Calculated properties

Sr1 Te1 in P6_3/mmc, hexagonal by evGW@r2SCAN → calculated bandgap 3.66 eV [measured: Sr1 Te1 (Fm-3m): smallest direct gap = 3.6 eV (optical spectroscopy)]